[HLE17] HfO2 in Pmn21: calculated VBM–CBM gap = 4.21 eV [experiment: HfO2 (phase not stated): band gap = 5.5 eV]
[LDA+U+SOC] Cs1 O2 Tm1 in #166: calculated VBM–CBM gap = 2.39 eV
[DFT-PBEsol] SrNiRuSiGe in Imm2, 1 + 1 superlattice: calculated VBM–CBM gap = 0.00 eV
[evGW@r2SCAN] As1 In3 P2 in #119: calculated VBM–CBM gap = 0.99 eV
[DFT-HSE06] Cr4 In1 in #87 (remark: not the ground state; doubtful): calculated VBM–CBM gap = 0.00 eV
[DFT-PBEsol] PdNiGe in P4/nmm: calculated VBM–CBM gap = 0.00 eV
[M06] Al1 Ga1 In2 Se6 in #160, m/n superlattice, m = 2, n = 2 (remark: doubtful: differences from other cells or methods may come from unequal k-meshes, smearings or other settings): calculated VBM–CBM gap = 2.08 eV
[PBEsol+DMFT] MnCoGe in Pnma: calculated VBM–CBM gap = 0.00 eV
[DFT-r2SCAN] HfTiZnN in P2/c, 2 + 2 superlattice: calculated VBM–CBM gap = 0.00 eV
[SCAN] Al3 As1 Ga3 N3 P2 in #6, m/n superlattice, m = 1, n = 1 (remark: doubtful: the gap is so narrow that the bands may be crossed or inverted): calculated VBM–CBM gap = 0.06 eV
[DFT-HSE06] ZrTiMo2Mg2C2 in P3m1, 2 + 2 superlattice: calculated VBM–CBM gap = 0.00 eV
[TPSSh] S4 Sn1 Ti1 in #74, m/n superlattice, m = 1, n = 1: calculated VBM–CBM gap = 0.63 eV
[B3LYP] CuBS2 in I-42d: calculated VBM–CBM gap = 3.30 eV [experiment: band gap = 3.61 eV (powder, UV-Vis diffuse reflectance)]
[DD-r2SCANH] Br1 H1 Se1 Ti1 in #160: calculated VBM–CBM gap = 1.93 eV
[v2-sregTM] Ag1 Cu1 Fe2 Pd4 in #123, m/n superlattice, m = 1, n = 1: calculated VBM–CBM gap = 0.00 eV
[DFT (LDA)] tin monoxide in #57: calculated VBM–CBM gap = 1.57 eV [experiment: SnO (P4/nmm): band gap = 0.7 eV]
[DFT-r2SCAN] Co1 Cr2 Ir2 Ni1 in #2, m/n superlattice, m = 2, n = 2: calculated VBM–CBM gap = 0.00 eV
[WC] S1 Se1 Zn2 in #122: calculated VBM–CBM gap = 1.41 eV
[PBEsol+D3(BJ)] Bi1 Cs1 Te2 in #160: calculated VBM–CBM gap = 0.96 eV
[PBE0] Ge1 Hf2 O8 Si1 in #13, m/n superlattice, m = 2, n = 2: calculated VBM–CBM gap = 7.67 eV
[DFT-HSE06] Mo1 Pd1 Pt1 in #65, m/n superlattice, m = 1, n = 1: calculated VBM–CBM gap = 0.00 eV
[DFT-PBEsol] As1 Hg1 Sb1 in #160: calculated VBM–CBM gap = 0.00 eV
[DFT-HSE06] C3 Nb4 in #166: calculated VBM–CBM gap = 0.00 eV
[N12-SX] tin ditelluride in #164: calculated VBM–CBM gap = 0.00 eV